Simulation summary

Compound, Symmetry, System, Method, Remark, Result, observed
Ir2Ta, Cmcm, -, vdW-DF-C09, -, electronic density of states near the Fermi level (within about 0.2 eV) 0.697 states/eV per atom, -
ordered AlP0.75Sb0.25, Amm2, uniaxial strain ε = +1% along [100], HSE06 hybrid DFT, -, calculated lowest direct bandgap 1.204 eV, -
SnRh2Cr, I4/mmm, uniaxial strain ε = +2% along [110], r2SCAN meta-GGA, -, unit cell dimension a 4.150 Å; c-axis lattice parameter 7.092 Å; calculated density 10.24 g/cm^3; average distance from each atom to its closest neighbor 2.729 Å; minimum distance from Rh to its nearest neighbors 2.729 Å; longest Rh–X distance (X = first-shell neighbor) 2.962 Å, "unstrained SnRh2Cr (I4/mmm): a = 4.09, c = 7.16 Å"
Pt3Rh, I4/mmm, -, HSE12s, -, calculated band gap 0.00 eV, -
ordered In0.5Ga0.5P0.25As0.75, R3m, biaxially strained by +2% in the (10-10) plane, r2SCAN meta-GGA, -, c-axis lattice parameter 41.47 Å; calculated density 5.063 g/cm^3; average distance from each atom to its closest neighbor 2.509 Å; minimum distance from In to its nearest neighbors 2.594 Å; longest In–X distance (X = first-shell neighbor) 2.680 Å; perpendicular strain ε⊥ along the (10-10) normal -1.278 %, -
InSiS3, P-31m, biaxially strained by +1% in the (0001) plane, r2SCAN+D4, -, calculated lowest direct bandgap 2.302 eV, -
ordered Ba0.25Sr0.5Ca0.25O, Cmmm, biaxially strained by -2.4% in the (001) plane, DFT (PBEsol), -, wavenumber of the lowest-lying optical phonon at the Brillouin zone centre (negative if imaginary) 84.60 1/cm; mean electronic dielectric constant ε∞ 4.069; long-wavelength index of refraction (isotropic average) 2.017, -
ordered Cd0.5Zn0.5S0.75Te0.25, P3m1, -, PET-OMAD-S (machine-learned potential), -, wavenumber of the lowest-lying optical phonon at the Brillouin zone centre (negative if imaginary) 27.94 1/cm; isotropic average of the lattice thermal conductivity tensor at 300 K 2.676 W/(m·K); lattice thermal conductivity κ⊥ (normal to c) at 300 K 2.996 W/(m·K); c-axis lattice thermal conductivity at 300 K 2.035 W/(m·K); directionally averaged lattice thermal conductivity at 300 K without isotope scattering 2.731 W/(m·K), -
InPO4, F-43m, -, vdW-DF2, without LO-TO splitting, maximum zone-center phonon frequency (no LO-TO splitting) 1040 1/cm, -
Ba2CdAl2O6, C2/m, -, PBEsol+D3(BJ), -, electron effective mass m* 0.34 mₑ, -
HfLuN, P-6m2, at the lattice parameters of ScHfN, DFT (PBEsol), -, electronic density of states near the Fermi level (within about 0.2 eV) 0.347 states/eV per atom, -
BeLiP, F-43m, -, DFT-LDA, -, bulk elastic modulus 84 GPa, -
CrB-type CoY, Cmcm, -, SevenNet-l3i5 (machine-learned potential), without LO-TO splitting, maximum zone-center phonon frequency (no LO-TO splitting) 178 1/cm, -
V3HfSi2C2, P3m1, -, r2SCAN meta-GGA, -, "phonon-limited basal-plane resistivity at 300 K 38.08 uOhm cm; ρc (phonon-limited, 300 K) 72.35 uOhm cm; electron-phonon coupling constant λ 0.547; electronic mean free path at T = 300 K 5.056 nm", -
GaNaAs, C2/m, -, PBEsol+D3, -, cell volume per atom 22.7 Å3/atom, -
BaSrZn2SiGa, P3m1, -, PET-MAD-S 1.6 (machine-learned potential), without LO-TO splitting, maximum zone-center phonon frequency (no LO-TO splitting) 257 1/cm, -
Ga3N2As, P3m1, biaxially strained by +1% in the (10-10) plane, HSE06 hybrid DFT, -, cell volume per atom 14.9 Å3/atom, -
InScSr, P4/nmm, -, PET-OMAD-S (machine-learned potential), -, bulk elastic modulus 34 GPa, -
RhMo3, Pm-3n, -, r2SCAN meta-GGA, -, bulk elastic modulus 280 GPa, -
H2InBr5, P1, -, rVV10, -, wavenumber of the lowest-lying optical phonon at the Brillouin zone centre (negative if imaginary) 36.83 1/cm, -
CsCl-type FeSi, -, under an applied pressure of 12 GPa, PET-OMAD-S (machine-learned potential), -, bulk elastic modulus 299 GPa, "FeSi (Pm-3m): bulk modulus 225 GPa (powder, experimental equation of state to 67 GPa)"
YCaKF6, P-6, -, r2SCAN meta-GGA, -, static dielectric constant 8.9, -
NbTi2ZrN4, P4/mmm, -, DFT (PBEsol), -, bulk elastic modulus 292 GPa, -
TiW2C3, I4/mmm, -, DFT (PBEsol), -, calculated band gap 0.00 eV, -
Ti4VC4, I4/m, -, HSE06 hybrid DFT, without LO-TO splitting, maximum zone-center phonon frequency (no LO-TO splitting) 759 1/cm, -
Ag2MgCa3, P4/mmm, -, DFT-LDA, doubtful: it includes the strain energy of another functional's geometry, enthalpy of formation -0.22 eV atom⁻¹, -
MgTeO4, I-4, -, MACE-MPA-0+D3(BJ) (machine-learned potential), -, enthalpy of formation -1.56 eV atom⁻¹, -
chalcopyrite TlAgSe2, I-42d, biaxially strained by -2.25% in the (100) plane, HSE06 hybrid DFT, -, cell volume per atom 28.9 Å3/atom, unstrained TlAgSe2 (P-31m): volume 28.01 Å³/atom (diffraction)
ordered Cd0.375Hg0.25Zn0.375S, P3m1, biaxially strained by -1% in the (0001) plane, HSE06 hybrid DFT, -, "calculated lowest direct bandgap 1.575 eV; energy difference ΔE with respect to the unstrained lattice 1.558 meV per atom; average in-plane normal stress (+ tensile, − compressive) -1.074 GPa", -
NiAs-type NbS, P63/mmc, -, r2SCAN meta-GGA, -, unit cell dimension a 3.297 Å; c-axis lattice parameter 6.632 Å; calculated density 6.649 g/cm^3; average distance from each atom to its closest neighbor 2.524 Å, "a = 3.32, c = 6.46 Å (NiAs type, with excess S, X-ray powder diffraction)"
Cu2Ga2Sn, P-3m1, -, PET-OMat-S (machine-learned potential), -, enthalpy of formation 0.03 eV atom⁻¹, -
SnMg3Te4, R-3m, -, HSE06 hybrid DFT, -, calculated lowest direct bandgap 1.603 eV, -